Calculated properties

When tetragonal CaRuO4 (space group #88) (+1% (001) biaxial strain, out-of-plane dimension fixed) is calculated with r2SCAN, the magnetic moment per atom is 0.0 μB/atom.
We ran HSE06 on monoclinic CuSeO3 (space group #11) (using the AgSeO3 cell parameters) and found that its magnetic moment per atom is 0.2 μB/atom. Experiment gives unstrained CuSeO3 (Pnma) a saturation moment per atom of 0.16 μB (powder, SQUID magnetometry in 1 T).
We ran r2SCAN on cubic perovskite SrFeO3 (space group #221) and found that its magnetic moment per atom is 0.8 μB/atom. Measurements on it find a saturation moment per atom of 0.7 μB (in a saturating field, 4 K, pulsed-field magnetization along [111]).
When GdTeSe2O (space group P4/nmm) is calculated with LDA+U, the magnetic moment per atom is 1.4 μB/atom.
We ran HSE06 on tetragonal TmAgTe2 and found that its magnetic moment per atom is 0.5 μB/atom.
When MnAu2Ga (space group Fm-3m) (on the lattice of MnCu2Ga) is calculated with OFR2, the magnetic moment per atom is 0.9 μB/atom.
When hexagonal Co3N (space group #182) (+1.5% uniaxial strain parallel to [0001]) is calculated with HSE06 (remark: doubtful: the cell isn't fully relaxed), the magnetic moment per atom is 1.5 μB/atom.
We ran optB86b-vdW+U on rhombohedral CaMnF6 (space group #148) and found that its magnetic moment per atom is 0.4 μB/atom.